According to DFT (PBEsol), Zr6GaZn (P-6m2) has a volume per atom of 19.9 Å^3/atom.
According to optB88-vdW, RbAu3Si (R3m) ((11-20) in-plane biaxial strain of +1.5%, no out-of-plane cell relaxation) has a strain energy of 4.782 meV/atom and an average in-plane stress (tensile positive) of 2.061 GPa.
According to TASK, NaBrCl2 (R-3m) has a hole effective mass (harmonic mean over directions) of 1.697 mₑ.
At the DFT (PBEsol) level, MgGdCu2 (Fm-3m) shows a formation enthalpy of -0.16 eV/atom.
At the vdW-DF3-opt1 level, NbW2C (Cmcm) shows a calculated E_g of 0.00 eV.
According to hybrid DFT (HSE06), InYAl (P63/mmc) has a calculated E_g of 0.00 eV.
At the rVV10 level, VWSe3Te (P3m1) (on the lattice of NbWSe3Te) shows a net magnetic moment μ of 0.15 μ_B/atom.
According to hybrid DFT (HSE06), ordered Cu2HgSi0.5Ge0.5S4 (Pm) has a d_min(Hg–first shell) of 2.543 angstrom and a d_max from Hg to its first coordination shell of 2.591 angstrom.
At the hybrid DFT (HSE06) level, L12 FePt3 (Pm-3m) (remark: not the ground state) shows a volume per atom of 14.7 Å^3/atom. Measurements on it find a volume of 14.42 Å³/atom (diffraction).
According to DFT (PBEsol), ordered Rb0.5K1.5N2F (Cm) has a lowest zone-center optical phonon frequency (negative if imaginary) of 73.26 cm-1.
According to DFT (r2SCAN), HgBe3STe3 (Amm2) has a formation enthalpy of -0.46 eV/atom.
According to GFN1-xTB (tight binding), SnSi7 (P-4m2) (+2.4% biaxial strain in the (001) plane) has a calculated lowest direct band-gap energy E_dir of 0.361 eV.